Simulation summary

Formula, Symmetry, Case, experimental value, Functional, Volume [Å³/atom]
KIn7Nb8F48, R-3, -, -, DFT-r2SCAN, 19.0
zinc-blende boron monophosphide, F-43m, no spin, BP (F-43m): volume 11.77 Å³/atom (diffraction), DFT-r2SCAN, 11.7